Q: What does DFT-PBEsol give for 2H delafossite CuAlO2 ((11-20) in-plane biaxial strain of -2%)?
A: The average volume per atom is 9.8 Å³ per atom.
In the lab, unstrained CuAlO2 (P63/mmc) shows a volume of 9.99 Å³/atom (diffraction).

Task: estimate the HSEsol result for RuAg [Pmma, No. 51].
Answer: average volume per atom 15.2 Å³ per atom

Task: estimate the DFT-r2SCAN result for CdBe4S2Se3 [Imm2, No. 44].
Answer: average volume per atom 18.0 Å³ per atom

Q: What does DFT-r2SCAN give for Mg3Ga [I4/mmm, No. 139]?
A: The average volume per atom is 20.3 Å³ per atom.

Q: What does DFT-PBEsol give for La3FeSb [P4mm, No. 99]?
A: The average volume per atom is 27.4 Å³ per atom.

Task: estimate the SevenNet-l3i5 (machine-learned potential) result for BaPbF4 [P4/mmm, No. 123].
Answer: average volume per atom 19.3 Å³ per atom

Q: What does MEAM (force field) give for PdCu2 [C2/m, No. 12] (uniaxial strain ε = +1.2% along [100])?
A: The average volume per atom is 12.3 Å³ per atom.

Task: estimate the DFT-r2SCAN result for VIr7 [Fm-3m].
Answer: average volume per atom 14.0 Å³ per atom

Task: estimate the DFT-r2SCAN result for B3NP2 [Imm2, No. 44] (uniaxial strain ε = +1.5% along [010]).
Answer: average volume per atom 9.7 Å³ per atom

Task: estimate the rVV10 result for Li2HfCl6 [R-3, No. 148] (uniaxial strain ε = -3% along [11-20]).
Answer: average volume per atom 22.0 Å³ per atom

Q: What does DFT-r2SCAN give for Sc2VAlN [P4/mmm, No. 123]?
A: The average volume per atom is 15.5 Å³ per atom.

Task: estimate the DFT-r2SCAN result for RuCo5 [P-62m, No. 189] (remark: doubtful).
Answer: average volume per atom 11.3 Å³ per atom